| crystal | space group | system | method | result | experiment |
|---|---|---|---|---|---|
| L12 InAg3 | - | - | PBEsol | a-axis lattice constant 4.138 angstrom; ρ 10.28 g cm⁻³; ⟨d_NN⟩ 2.926 angstrom | a = 4.144 Å (diffraction) |
| TiPtTe4 (titanium platinum telluride) | P2/m | at 4 GPa | r2SCAN+D3(BJ) | a-axis lattice constant 5.728 angstrom; lattice parameter b 3.885 angstrom; c lattice constant 6.656 angstrom; ρ 8.447 g cm⁻³; ⟨d_NN⟩ 2.697 angstrom | - |
| ordered Cd0.25Mg0.75O | P3m1 | - | PBE | a-axis lattice constant 3.365 angstrom; c lattice constant 10.87 angstrom; ρ 3.885 g cm⁻³; ⟨d_NN⟩ 2.011 angstrom; smallest first-neighbour distance of magnesium 1.983 angstrom; maximum first-shell Mg–neighbour separation r_max 2.027 angstrom | - |
| Bi2SbTe3 | P-3m1 | -2.4% biaxial strain in the (0001) plane | r²SCAN | a-axis lattice constant 4.642 angstrom; c lattice constant 10.57 angstrom; ρ 7.771 g cm⁻³; ⟨d_NN⟩ 3.195 angstrom; smallest first-neighbour distance of antimony 3.172 angstrom; maximum first-shell Sb–neighbour separation r_max 3.172 angstrom | - |
| ordered AlP0.25Sb0.25As0.5 | I-4 | - | r²SCAN | a-axis lattice constant 5.751 angstrom; c lattice constant 11.48 angstrom; ρ 3.589 g cm⁻³; ⟨d_NN⟩ 2.448 angstrom; smallest first-neighbour distance of antimony 2.620 angstrom; maximum first-shell Sb–neighbour separation r_max 2.620 angstrom | - |
| In6TeSe2S3 | Cm | -1.2% uniaxial strain along [100] | PBE+D3(BJ) | a-axis lattice constant 6.861 angstrom; lattice parameter b 12.07 angstrom; c lattice constant 8.621 angstrom; ρ 5.169 g cm⁻³; ⟨d_NN⟩ 2.611 angstrom; smallest first-neighbour distance of sulfur 2.558 angstrom | - |
| ordered Ta0.5Nb0.5C | P-6 | at 4 GPa | PBE | a-axis lattice constant 5.264 angstrom; c lattice constant 6.007 angstrom; ρ 10.30 g cm⁻³; ⟨d_NN⟩ 2.159 angstrom; smallest first-neighbour distance of niobium 2.146 angstrom; maximum first-shell Nb–neighbour separation r_max 2.192 angstrom | - |
| aluminum niobate | Cmmm | +1% uniaxial strain along [001] | LDA | a-axis lattice constant 6.332 angstrom; lattice parameter b 6.415 angstrom; c lattice constant 2.990 angstrom; ρ 5.027 g cm⁻³; ⟨d_NN⟩ 1.924 angstrom; smallest first-neighbour distance of niobium 1.951 angstrom | - |
| AlB2-type NbB2 | P6/mmm | at 2.5 GPa | PBE | a-axis lattice constant 3.101 angstrom; c lattice constant 3.312 angstrom; ρ 6.896 g cm⁻³; ⟨d_NN⟩ 2.006 angstrom; smallest first-neighbour distance of niobium 2.439 angstrom; maximum first-shell Nb–neighbour separation r_max 2.439 angstrom | NbB2 (AlB2 type (C32), P6/mmm) at ambient pressure: a = 3.089, c = 3.303 Å (ideal composition, X-ray diffraction); NbB2 (ε, hexagonal, P6/mmm) at ambient pressure: density = 7 g/cm³ (theoretical density from lattice) |
| TiPtSe2Te2 | Pm | - | PBE+D3(BJ) | a-axis lattice constant 5.946 angstrom; lattice parameter b 3.733 angstrom; c lattice constant 6.146 angstrom; ρ 7.986 g cm⁻³; ⟨d_NN⟩ 2.579 angstrom; lattice angle β of the conventional cell 90.63 deg | - |
| Ba2NbSnO6 (barium niobium tin oxide) | P4/mmm | +0.75% biaxial strain in the (001) plane | PBE | a-axis lattice constant 4.233 angstrom; c lattice constant 8.441 angstrom; ρ 6.392 g cm⁻³; ⟨d_NN⟩ 2.242 angstrom; smallest first-neighbour distance of niobium 1.958 angstrom; maximum first-shell Nb–neighbour separation r_max 2.117 angstrom | - |
| Zr3GeO8 | I-42m | -0.8% biaxial strain in the (001) plane | PBE | a-axis lattice constant 5.001 angstrom; c lattice constant 10.63 angstrom; ρ 5.921 g cm⁻³; ⟨d_NN⟩ 1.952 angstrom; smallest first-neighbour distance of zirconium 2.044 angstrom; maximum first-shell Zr–neighbour separation r_max 2.222 angstrom | unstrained Zr3GeO8 (I-42m): a = 5.005, c = 10.55 Å (neutron diffraction) |
| PbCdSnTe4 (lead cadmium tin telluride) | R3m | -3% uniaxial strain along [0001] | rev-vdW-DF2 | a-axis lattice constant 4.476 angstrom; c lattice constant 37.83 angstrom; ρ 7.199 g cm⁻³; ⟨d_NN⟩ 3.062 angstrom; smallest first-neighbour distance of lead 3.199 angstrom; maximum first-shell Pb–neighbour separation r_max 3.217 angstrom | - |
| ordered Ta0.4Nb0.6N | C2/m | - | r²SCAN | a-axis lattice constant 10.35 angstrom; lattice parameter b 3.083 angstrom; c lattice constant 7.884 angstrom; ρ 10.96 g cm⁻³; ⟨d_NN⟩ 2.157 angstrom; lattice angle β of the conventional cell 121.2 deg | - |
| Si2CGe | P3m1 | - | PBEsol | a-axis lattice constant 3.379 angstrom; c lattice constant 18.05 angstrom; ρ 3.932 g cm⁻³; ⟨d_NN⟩ 2.052 angstrom; smallest first-neighbour distance of carbon 1.893 angstrom; maximum first-shell C–neighbour separation r_max 2.025 angstrom | - |
| W-Rh compound WRh3 | P63/mmc | - | PBE | a-axis lattice constant 5.505 angstrom; c lattice constant 4.375 angstrom; ρ 14.25 g cm⁻³; ⟨d_NN⟩ 2.703 angstrom; smallest first-neighbour distance of tungsten 2.703 angstrom; maximum first-shell W–neighbour separation r_max 2.752 angstrom | a = 5.453, c = 4.35 Å (ε', D019 Ni3Sn-type) |